Simulation summary

Formula  Space group  Case  Theory  Result  experiment
Sn3Si4C3Ge4  R3m  -  r²SCAN+rVV10  a-axis lattice constant 3.299 Å; lattice parameter c 81.52 Å; crystal density 5.155 g/cc; average nearest-neighbour interatomic distance 2.211 Å  -
Co₂FeTe₄  C2/m  -  PBE  a-axis lattice constant 12.53 Å; b-axis length 3.865 Å; lattice parameter c 6.663 Å; crystal density 8.175 g/cc; average nearest-neighbour interatomic distance 2.565 Å; conventional-cell β 120.5 degrees  -
Cl₄Zr  P2/c  at p = 4 GPa  r²SCAN+D3(BJ)  a-axis lattice constant 5.955 Å; b-axis length 6.896 Å; lattice parameter c 5.988 Å; crystal density 3.335 g/cc; average nearest-neighbour interatomic distance 2.374 Å; distance from zirconium to the closest atom in its first coordination shell 2.307 Å  Cl4Zr (P2/c): a = 6.361, b = 7.407, c = 6.256 Å (X-ray diffraction, on the paper's own axes); Cl4Zr (P2/c) at ambient pressure: density 2.8 g/cm³ (specific gravity)
C₂CrTi  R-3m  biaxially strained by +1.6% in the (11-20) plane  PBEsol  a-axis lattice constant 2.958 Å; lattice parameter c 14.65 Å; crystal density 5.631 g/cc; average nearest-neighbour interatomic distance 2.063 Å; distance from carbon to the closest atom in its first coordination shell 2.043 Å; maximum distance from C to its first-shell neighbors 2.144 Å  -
N₄TiZr₃  R-3m  -  PBEsol  a-axis lattice constant 3.165 Å; lattice parameter c 30.95 Å; crystal density 7.006 g/cc; average nearest-neighbour interatomic distance 2.225 Å; distance from zirconium to the closest atom in its first coordination shell 2.256 Å; maximum distance from Zr to its first-shell neighbors 2.265 Å  -
BaCr₂O₇V  Pmmn  -  PBE+U  a-axis lattice constant 5.424 Å; b-axis length 10.60 Å; lattice parameter c 5.929 Å  -
Pb₄S₃Se  Imm2  -  rev-vdW-DF2  a-axis lattice constant 4.173 Å; b-axis length 8.671 Å; lattice parameter c 11.79 Å; crystal density 7.815 g/cc; average nearest-neighbour interatomic distance 2.746 Å  -
tetragonal NbRu  -  at p = 3 GPa  PBEsol  a-axis lattice constant 3.018 Å; lattice parameter c 3.353 Å; crystal density 10.55 g/cc; average nearest-neighbour interatomic distance 2.714 Å  NbRu (β' martensite, tetragonal, P4/mmm) at ambient pressure: a = 3.106 Å (intermediate-temperature phase)
SnSiO4  P-421m  -  PBE  a-axis lattice constant 4.525 Å; lattice parameter c 5.975 Å; crystal density 5.722 g/cc; average nearest-neighbour interatomic distance 1.847 Å  -
ZrW2MoN4  P3m1  -  r2SCAN  a-axis lattice constant 2.894 Å; lattice parameter c 11.65 Å; crystal density 12.00 g/cc; average nearest-neighbour interatomic distance 2.183 Å  -
BaCuCoAs2  I-4m2  -3% biaxial strain in the (001) plane  PBE  a-axis lattice constant 4.009 Å; lattice parameter c 12.73 Å; crystal density 6.650 g/cc; average nearest-neighbour interatomic distance 2.590 Å; distance from copper to the closest atom in its first coordination shell 2.386 Å; maximum distance from Cu to its first-shell neighbors 2.386 Å  -
GeIn₂O₇Si  Cm  -  r2SCAN  a-axis lattice constant 6.657 Å; b-axis length 8.730 Å; lattice parameter c 4.829 Å; crystal density 5.362 g/cc; average nearest-neighbour interatomic distance 1.754 Å; conventional-cell β 102.5 degrees  -
ZrPbS  P4/nmm  -  PBEsol  a-axis lattice constant 3.975 Å; lattice parameter c 8.139 Å; crystal density 8.535 g/cc; average nearest-neighbour interatomic distance 2.666 Å; distance from sulfur to the closest atom in its first coordination shell 2.594 Å; maximum distance from S to its first-shell neighbors 2.879 Å  -
AlN₃ScY  C2/m  -  PBE  a-axis lattice constant 10.55 Å; b-axis length 3.219 Å; lattice parameter c 9.060 Å; crystal density 4.815 g/cc; average nearest-neighbour interatomic distance 2.162 Å; conventional-cell β 114.6 degrees  -
Ce₃O₈Zr  C2/m  biaxially strained by +1.5% in the (100) plane  PBEsol  a-axis lattice constant 12.23 Å; b-axis length 3.829 Å; lattice parameter c 6.610 Å; crystal density 6.974 g/cc; average nearest-neighbour interatomic distance 2.241 Å; distance from oxygen to the closest atom in its first coordination shell 2.187 Å  -
TiWAl6  C2/m  +3% uniaxial strain along [010]  r2SCAN  a-axis lattice constant 9.164 Å; b-axis length 3.891 Å; lattice parameter c 7.542 Å; crystal density 5.328 g/cc; average nearest-neighbour interatomic distance 2.706 Å; distance from titanium to the closest atom in its first coordination shell 2.708 Å  -